{"formula": "LiAgSc2Te4", "sg": "I-4", "xc": "GGA-PBEsol", "lowest q = 0 optical phonon frequency ν_opt (minus sign if imaginary) [cm-1]": 28.12, "relative permittivity εr (electronic contribution, averaged over directions)": 7.373, "orientationally averaged refractive index in the long-wavelength limit": 2.715, "refractive index difference ne − no": -0.020}
{"formula": "InAlPSb", "sg": "R3m", "case": "uniaxial strain ε = -1.2% along [1-100]", "xc": "MACE-MPA-0 (machine-learned potential)", "lowest q = 0 optical phonon frequency ν_opt (minus sign if imaginary) [cm-1]": 31.47}
{"formula": "bismuth orthovanadate", "sg": "C2/m", "case": "lattice fixed to that of InVO4", "xc": "SevenNet-l3i5 (machine-learned potential)", "lowest q = 0 optical phonon frequency ν_opt (minus sign if imaginary) [cm-1]": -87.69}
{"formula": "Li3Hf2ZrSe6", "sg": "P-31m", "xc": "PET-OMAD-S (machine-learned potential)", "bulk modulus B0 [GPa]": 53}
{"formula": "CuHfSn", "sg": "P63mc", "xc": "HSE06", "calculated energy gap [eV]": 0.00}
{"formula": "magnesium boron nitride", "sg": "P4/mmm", "case": "uniaxial strain ε = -2.4% along [001]", "xc": "GGA-PBEsol", "volume [Å³/atom]": 10.5, "experimental value": "unstrained Mg3BN3 (P63/mmc): volume 12.46 Å³/atom (diffraction)"}
{"formula": "CsRbV2N4", "sg": "F-43m", "case": "uniaxial strain ε = +2% along [110]", "xc": "GGA-PBEsol", "remark": "without LO-TO splitting", "ω_max(Γ) [cm-1]": 1044}
{"formula": "Ba2Ca2BiTe2Br", "sg": "I4/mmm", "xc": "SCAN+rVV10", "volume [Å³/atom]": 38.1}
{"formula": "TiZnIn2", "sg": "P4/mmm", "xc": "GGA-PBEsol", "remark": "doubtful", "average electron speed at the Fermi level [10⁵ m/s]": 5.822}
{"formula": "Ca2SnTe3", "sg": "Immm", "case": "+1% uniaxial strain along [010]", "xc": "GGA-PBEsol", "remark": "without LO-TO splitting", "ω_max(Γ) [cm-1]": 180}
{"formula": "Li2B", "sg": "R-3m", "xc": "HSE06", "DOS within ~0.2 eV of EF [states/eV per atom]": 0.227}
{"formula": "CuIn2AsSe2", "sg": "I-4m2", "xc": "HSE06", "calculated energy gap [eV]": 0.52}
{"formula": "lutetium monoxide", "sg": "P63/mmc", "xc": "GGA-PBEsol", "calculated energy gap [eV]": 0.00}
{"formula": "Ti2Rh2Co3Ni", "sg": "Fmmm", "xc": "GGA-PBEsol", "volume [Å³/atom]": 12.0}
{"formula": "RbCdInF6", "sg": "P312", "xc": "SevenNet-l3i5 (machine-learned potential)", "remark": "without LO-TO splitting", "ω_max(Γ) [cm-1]": 434}
{"formula": "chalcopyrite CdGeP2", "sg": "I-42d", "xc": "MACE-MPA-0 (machine-learned potential)", "lowest q = 0 optical phonon frequency ν_opt (minus sign if imaginary) [cm-1]": 56.41}
{"formula": "CaPd2Sn", "sg": "R-3m", "case": "uniaxial strain ε = +4.5% along [1-100]", "xc": "r²SCAN", "remark": "doubtful", "E_strained − E_unstrained [meV atom⁻¹]": 12.86}
{"formula": "Cs2TaOBr3Cl2", "sg": "Fmm2", "xc": "HSE06", "remark": "doubtful: it includes the strain energy of another functional's geometry", "ΔH_mix relative to Cs2TaOCl5 (I4mm) and Cs2TaOBr5 (I4mm) [meV atom⁻¹]": -1.667}
{"formula": "Pb3Sn3S4Se2", "sg": "P3m1", "case": "+2% strain along [0001], no Poisson relaxation", "xc": "N12", "lowest q = 0 optical phonon frequency ν_opt (minus sign if imaginary) [cm-1]": 20.05}
{"formula": "W2ZrMoS8", "sg": "P3m1", "xc": "rVV10", "GH [GPa]": 28.07, "Young's modulus E in the Hill approximation [GPa]": 71.85, "C11 [GPa]": 181.5, "C12 [GPa]": 62.63, "C13 [GPa]": 11.42, "C33 [GPa]": 55.98}
{"formula": "YVB4", "sg": "P6/mmm", "xc": "LDA", "bulk modulus B0 [GPa]": 236}
{"formula": "BaAg3Ga", "sg": "I4mm", "xc": "PET-OMat-S (machine-learned potential)", "volume [Å³/atom]": 24.9}
{"formula": "AgHfNbO5", "sg": "C2/c", "case": "lattice fixed to that of AgHfVO5", "xc": "r²SCAN", "remark": "doubtful: it relaxed to a cell whose proportions differ from the given one's by over 8%", "lowest q = 0 optical phonon frequency ν_opt (minus sign if imaginary) [cm-1]": -98.14, "relative permittivity εr (electronic contribution, averaged over directions)": 4.221, "orientationally averaged refractive index in the long-wavelength limit": 2.054}
{"formula": "Ag2Sc2S3Se", "sg": "C2", "case": "(001) plane strained biaxially by -1%", "xc": "r²SCAN", "E_strained − E_unstrained [meV atom⁻¹]": 0.688, "half-trace of the in-plane stress tensor (compression negative) [GPa]": -0.433}
{"formula": "Sc6CoNi3Zn2", "sg": "I4mm", "xc": "r²SCAN", "bulk modulus B0 [GPa]": 104}
{"formula": "Hf2TaSe4Te2", "sg": "P3m1", "case": "uniaxial strain ε = -0.5% along [1-100]", "xc": "HSEsol+SOC", "DOS within ~0.2 eV of EF [states/eV per atom]": 0.304}
{"formula": "LiTlInNbTe4", "sg": "I222", "xc": "GGA-PBEsol", "mh* (harmonic average over directions) [m_0]": 0.501}
{"formula": "LaCu3B", "sg": "Pm-3m", "xc": "BLYP", "DOS within ~0.2 eV of EF [states/eV per atom]": 0.574}
{"formula": "TiSi2Se6", "sg": "P-31m", "xc": "HSE06", "bulk modulus B0 [GPa]": 90}
{"formula": "silicon arsenide", "sg": "I4mm", "xc": "LDA", "volume [Å³/atom]": 17.9}
{"formula": "ZrAg5O3", "sg": "P31m", "xc": "SevenNet-0 (machine-learned potential)", "GH [GPa]": 17.73, "Young's modulus E in the Hill approximation [GPa]": 49.35, "C11 [GPa]": 89.84, "C12 [GPa]": 65.87, "C13 [GPa]": 61.72, "C33 [GPa]": 130.4}
{"formula": "quartz-type germanium oxide", "xc": "LDA", "calculated energy gap [eV]": 3.44, "experimental value": "band gap 6.6 eV (hexagonal, quartz type)"}